First-principles data

compound, symmetry, case, functional, remark, result, measured
Ge3Si3N8, P-6, -1.5% biaxial strain in the (0001) plane, DFT (PBEsol), -, lattice parameter a 7.745 Å; c 3.028 Å; D_calc 4.372 g/cm³; ⟨dNN⟩ 1.760 Å; d_min(Ge–first shell) 1.824 Å; longest Ge–neighbour distance in the first coordination sphere 1.851 Å, -
ferroelectric LiNbO3, R3c, +2% uniaxial strain along [11-20], DFT (PBEsol), -, CBM effective mass 1.14 m0, -
potassium bismuth tin oxide KBiSn₂O₆, Amm2, -, HSE06@PBE, -, calculated minimum direct energy gap 3.918 eV, -
lanthanum lutetium aluminum oxide LaLuAl₂O₆, P4/mmm, pressure: 2.5 GPa, DFT (r2SCAN), -, lattice parameter a 3.709 Å; c 7.413 Å; D_calc 7.553 g/cm³; ⟨dNN⟩ 1.993 Å; d_min(Lu–first shell) 2.575 Å; longest Lu–neighbour distance in the first coordination sphere 2.623 Å, -
intermetallic Ag₂Al₃, P-3m1, -4.5% [0001] uniaxial strain, DFT (r2SCAN), -, lattice parameter a 4.396 Å; c 5.131 Å; D_calc 5.738 g/cm³; ⟨dNN⟩ 2.520 Å; d_min(Al–first shell) 2.481 Å; longest Al–neighbour distance in the first coordination sphere 3.113 Å, -
cubic boron phosphide, -, -4.5% [111] uniaxial strain, DFT (PBEsol), -, energy relative to the unstrained structure 32.08 meV atom⁻¹; uniaxial normal stress (compression negative) -20.14 GPa, -
FeIn₂S₄ (iron indium sulfide), Fd-3m, -, DFT (PBEsol), -, cell volume per atom 21 A^3/atom, -
ZrSiS (zirconium silicon sulfide), P4/nmm, +2.4% equibiaxial strain in (001), MACE-MPA-0+D3(BJ) (machine-learned potential), without LO-TO splitting, maximum zone-center phonon frequency (no LO-TO splitting) 338 cm⁻¹, "unstrained ZrSiS (tetragonal PbFCl-type, P4/nmm): highest zone-centre phonon 347 cm⁻¹ (single crystal, 300 K, Raman spectroscopy)"
α-AlHO₂, -, -, PBE+D3(BJ), -, bulk elastic modulus 156 GPa, bulk modulus 145.3 GPa (ultrasonics by Haussühl)
Ge₂HfO₈Zr, I-4, "(100) plane strained biaxially by +2.25%, remaining dimensions unchanged", SevenNet-l3i5 (machine-learned potential), -, energy relative to the unstrained structure 14.94 meV atom⁻¹; mean in-plane stress (negative in compression) 9.402 GPa, -
Ge₃Pd₈Si, Pmm2, -, MACE-MPA-0 (machine-learned potential), -, cell volume per atom 15 A^3/atom, -
O₁₀SiZr₄, R-3m, -, DFT (PBEsol), -, CBM effective mass 2.20 m0, -
KAsO₂ (potassium arsenite), Pbcm, -2% equibiaxial strain in (100), MACE-MPA-0 (machine-learned potential), -, energy relative to the unstrained structure 4.168 meV atom⁻¹; mean in-plane stress (negative in compression) -1.773 GPa, -
Mg₄SeTe₃, P3m1, +1.5% equibiaxial strain in (0001), HSE06@PBE, -, calculated minimum direct energy gap 2.722 eV, -
B₅N₈Sb₃, P3m1, -, r2SCAN+rVV10, -, calculated E_gap 0.0 eV, -
intermetallic Co₅PdNi, Cm, +1% equibiaxial strain in (001), DFT (PBE), -, longest Pd–neighbour distance in the first coordination sphere 2.614 Å; strain along the (001) plane normal -1.097 %, -
ZrOS, P213, -, DFT-LDA, -, reciprocal of the direction-averaged inverse hole effective mass 0.637 m0, -
intermetallic TaW₂Mo, P2/m, -, EAM (force field), without LO-TO splitting, maximum zone-center phonon frequency (no LO-TO splitting) 243 cm⁻¹, -
Ta2NbWCo12, I4/mmm, +1.6% biaxial strain in the (001) plane, PET-OMAD-S (machine-learned potential), -, cell volume per atom 12 A^3/atom, -
BaHF (barium hydride fluoride), F-43m, -, DFT (PBEsol), -, G_VRH 23.44 GPa; aggregate Young's modulus Y (VRH) 60.03 GPa; elastic stiffness coefficient c11 73.10 GPa; elastic stiffness coefficient c12 31.80 GPa; elastic stiffness coefficient c44 25.51 GPa, -
erbium nickel germanide Er₃NiGe₂, Pnma, -, DFT (PBE), -, cell volume per atom 22 A^3/atom, -
intermetallic Al₂Co, P-3m1, -, EAM (force field), doubtful: it relaxed to a cell whose proportions differ from the given one's by over 8%, cell volume per atom 14 A^3/atom, -
barium calcium titanium oxide BaCaTi₂O₆, P4/mmm, in the unit cell of BaCaHf₂O₆, DFT (PBE), doubtful, reciprocal of the direction-averaged inverse hole effective mass 1.366 m0, -
Ge₃Hf₃N₁₆Si₆, P1, -, DFT (PBEsol), -, cell volume per atom 12 A^3/atom, -
C₈Si₇Sn, P3m1, -, DFT (PBE), -, CBM effective mass 0.39 m0, -
In3GaAl2N6, Cm, -2.4% biaxial strain in the (001) plane, MACE-MPA-0 (machine-learned potential), -, energy relative to the unstrained structure 12.01 meV atom⁻¹; mean in-plane stress (negative in compression) -6.251 GPa, -
hafnium tantalum oxide HfTa₃O₈, P-4m2, in the unit cell of HfZr₃O₈, DFT (PBE), -, ⟨dNN⟩ 2.047 Å; mean distance d_avg of the 4 nearest atoms from the Ta site 2.041 Å, -
titanium nickel silicide Ti₃NiSi₈, Pm-3m, -, PET-OMat-S (machine-learned potential), -, G_VRH 29.08 GPa; aggregate Young's modulus Y (VRH) 79.76 GPa; elastic stiffness coefficient c11 131.6 GPa; elastic stiffness coefficient c12 89.25 GPa; elastic stiffness coefficient c44 35.98 GPa; isotropic Poisson ratio (VRH) 0.371, -
CuOPtSe, R3m, -, DFT (PBEsol), -, ΔEf -0.1 eV atom⁻¹, -
KTaO3, Pm-3m, -1.5% uniaxial strain along [111], DFT (PBE), -, lattice parameter a 4.020 Å; D_calc 6.854 g/cm³; ⟨dNN⟩ 2.173 Å; d_min(O–first shell) 2.010 Å; longest O–neighbour distance in the first coordination sphere 2.010 Å; average transverse strain 0.424 %, "unstrained KTaO3 (cubic perovskite, Pm-3m): a = 3.988 Å, density 7.022 g/cm³ (calculated from crystal structure)"
GaAl4Sb5, Cm, -, DFT (PBEsol), -, calculated E_gap 0.9 eV, "Al0.8Ga0.2Sb (alloy, F-43m): band gap 1.49 eV (300 K, cast ingot, p-type 8.6e17 to 2.8e18 cm-3, optical)"
indium gallium aluminum oxide In₂GaAlO₆, P-6m2, -, AM05, -, calculated minimum direct energy gap 2.129 eV, -